monoclinic ordered In0.625Al0.375P0.875As0.125 in Cm (+3% biaxial strain in the (001) plane, other dimensions held) was studied in PET-OMAD-S (machine-learned potential), where its energy relative to the unstrained cell equals 19.26 meV/atom and its mean in-plane stress, positive in tension equals 4.057 GPa. Within MACE-MPA-0 (machine-learned potential), W3MoSi8 in P2/m (-3.6% biaxial strain in the (010) plane) is found to have an energy relative to the unstrained cell of 83.30 meV/atom and a mean in-plane stress, positive in tension of -29.06 GPa. Within GGA-PBEsol, NiAs-type MoN in P63/mmc (+1.5% biaxial strain in the (0001) plane) is found to have a strain normal to the (0001) plane of -0.862 %. In4Al2P3As3 in Pmm2 (-1% biaxial strain in the (001) plane) was studied in r2SCAN+D3(BJ), where its theoretical smallest direct gap equals 1.198 eV. Within PET-OMat-S (machine-learned potential), tetragonal GeHf5N8 in I-4 (-2% biaxial strain in the (001) plane) is found to have an energy relative to the unstrained cell of 22.94 meV/atom and a mean in-plane stress, positive in tension of -1.756 GPa. Within PBE+D2, gamma-Si3N4 in Fd-3m (remark: doubtful: it includes the strain energy of another functional's geometry) is found to have an energy relative to the P31c structure of 91.93 meV/atom. Within GGA-PBEsol, tetragonal PbHg3SeTe3 in P4/mmm is found to have an energy of formation of -0.1 eV per atom. Within DFT-LDA, tetragonal SiC3 in P-4m2 (+3% biaxial strain in the (001) plane) is found to have an energy relative to the unstrained cell of 26.47 meV/atom and a mean in-plane stress, positive in tension of 17.00 GPa. Within GGA-PBEsol, monoclinic CuInW2O8 in C2/c (-1% biaxial strain in the (001) plane) is found to have a volume of 11 Å³ per atom. When unstrained CuInW2O8 (C2/c) is measured, the volume is 11.68 Å³/atom (diffraction). face-centered cubic Ru was studied in GGA-PBE, where its bulk modulus equals 309 GPa. When Ru (P63/mmc) is measured, the bulk modulus is 316 GPa. Within GGA-PBE, KBiS2 in R-3m (P2/m order with 50% unlike pairs) (remark: doubtful: it includes the strain energy of another functional's geometry) is found to have an energy relative to the R-3m order of -0.009 meV/atom. Within PW91, trigonal BaSi2 in P-3m1 is found to have a volume of 26 Å³ per atom. When it is measured, the volume is 25.20 Å³/atom (diffraction).